Calculated properties

According to SCAN, RuIn3 (space group P42/mnm, No. 136) has a theoretical smallest direct gap of 0.860 eV.

According to HSE06@PBE, LiBO2 (space group P21/c) (at 6 GPa) has a theoretical smallest direct gap of 8.026 eV. When LiBO2 (P21/c) at ambient pressure is measured, the optical gap is 7.56 eV (vacuum-UV transmission cutoff).

At the HSE06@PBE level, InB3N3As (space group Pmm2, No. 25) shows a theoretical smallest direct gap of 1.650 eV.

According to B3LYP, ordered Ga0.5Al0.5Sb (space group P3m1, No. 156) has a theoretical smallest direct gap of 1.221 eV.

At the PBE level, TaNb2PO10 (space group P4mm, No. 99) (on the lattice of TaNb2VO10) shows a theoretical smallest direct gap of 0.239 eV.

According to PBE+U, CdSnW2O8 (space group P2, No. 3) (on the lattice of CdZnW2O8) has a theoretical smallest direct gap of 0.668 eV.

According to HSE06+SOC, AlGaCO (space group R3m, No. 160) (at 20 GPa) (remark: doubtful: the gap is so narrow that the bands may be crossed or inverted) has a theoretical smallest direct gap of 0.066 eV.

At the HSE06 level, NaCuH2Se2 (space group Pccm, No. 49) (on the lattice of NaCuH2S2) shows a theoretical smallest direct gap of 2.627 eV.

At the r²SCAN level, K2NiF4-type strontium orthostannate (space group I4/mmm, No. 139) (+1.6% biaxial strain in the (110) plane) shows a theoretical smallest direct gap of 3.695 eV. Measurements on unstrained Sr2SnO4 (Cmce) find an optical gap of 4.6 eV (roughly, at an unstated temperature, by optical absorption).

At the GW (G0W0 from PBE) level, sodium hexafluorophosphate (NaPF6) (space group Fm-3m, No. 225) shows a theoretical smallest direct gap of 12.34 eV.

According to PBE, zinc-blende Si0.5Ge0.5 (space group F-43m, No. 216) has a theoretical smallest direct gap of 1.328 eV.

At the HSE06@PBE level, β-tridymite silica (at 2 GPa) shows a theoretical smallest direct gap of 7.235 eV. Experiment gives SiO2 (P42/mnm) at ambient pressure an optical gap of 8.75 eV (single crystal, 290 K, optical absorption threshold).

At the PBE level, Zn2CdGa2GeO8 (space group Cm) (-1.5% uniaxial strain along [010]) shows a theoretical smallest direct gap of 0.656 eV.

At the PBE0@PBE level, a sheet of WSSe (+1.5% biaxial strain in its plane) shows a theoretical smallest direct gap of 2.769 eV.

According to PBE, RbGeBr2I (space group P4/mmm, No. 123) (at 2 GPa) (remark: doubtful: the gap is so narrow that the bands may be crossed or inverted) has a theoretical smallest direct gap of 0.100 eV.

At the PBE0@PBE level, AgH4YO4 (space group P2/m, No. 10) shows a theoretical smallest direct gap of 4.275 eV.

According to PBEsol, In6P5As (space group Cm, No. 8) (+1% uniaxial strain along [001]) has a theoretical smallest direct gap of 0.373 eV.

At the HSE06@PBE level, ordered AlSe0.5S0.5 (space group P-6m2, No. 187) (+1.6% biaxial strain in the (0001) plane) shows a theoretical smallest direct gap of 2.907 eV.

At the GFN1-xTB (tight binding) level, ordered Ge0.125Si0.875 (space group R3m, No. 160) (-1.5% uniaxial strain along [0001]) shows a theoretical smallest direct gap of 0.951 eV.

At the HSE06@PBE level, ordered InP0.5As0.5 (space group P3m1, No. 156) shows a theoretical smallest direct gap of 0.776 eV.

At the PBE0@PBE level, BaPbHf2O6 (space group Amm2, No. 38) shows a theoretical smallest direct gap of 5.853 eV.

At the HSE06 level, a two-dimensional (2D) nanosheet of ordered MgCl0.5Br1.5 shows a theoretical smallest direct gap of 5.957 eV.

At the PBEsol level, CdZnSe2 (space group R3m) (on the lattice of MgZnSe2) shows a theoretical smallest direct gap of 0.721 eV. When unstrained CdZnSe2 (alloy, F-43m) is measured, the band gap is 2.1 eV (experimental value quoted from Adachi's 2009 compilation).

According to r²SCAN, TiGeO4 (space group F-43m, No. 216) (on the lattice of SnGeO4) has a theoretical smallest direct gap of 4.051 eV.

According to HSE06@PBE, zinc telluride (ZnTe) (space group P6422, No. 181) (+0.75% biaxial strain in the (0001) plane) has a theoretical smallest direct gap of 1.128 eV. As measured, unstrained ZnTe (cubic, F-43m) has a band gap of 2.26 eV (300 K).

According to HSE06, SrPbZr2O6 (space group Pmm2, No. 25) (+1.6% biaxial strain in the (010) plane) has a theoretical smallest direct gap of 4.905 eV.

According to PBEsol, Li2TaNbO6 (space group R-3) (at 8 GPa) has a theoretical smallest direct gap of 3.071 eV.

At the HSE06@PBE level, ordered Zn0.5Hg0.5I2 (space group P-4m2, No. 115) (+2.4% biaxial strain in the (001) plane, other dimensions held) shows a theoretical smallest direct gap of 2.454 eV.

According to PBE0, ordered Ga0.4Al0.6As0.2Sb0.8 (space group Imm2, No. 44) has a theoretical smallest direct gap of 1.720 eV.

At the rev-vdW-DF2 level, a two-dimensional (2D) nanosheet of ordered Sn0.5Ge0.5Se shows a theoretical smallest direct gap of 1.198 eV.

According to HSE06@PBE, alpha-silicon nitride (space group P31c, No. 159) (-3.6% biaxial strain in the (0001) plane) has a theoretical smallest direct gap of 6.790 eV. Experimentally, unstrained Si3N4 (P31c) has an optical gap of 5.6 eV (powder, diffuse reflectance edge).

According to HSE06, In2BAlN4 (space group Pm, No. 6) has a theoretical smallest direct gap of 1.589 eV.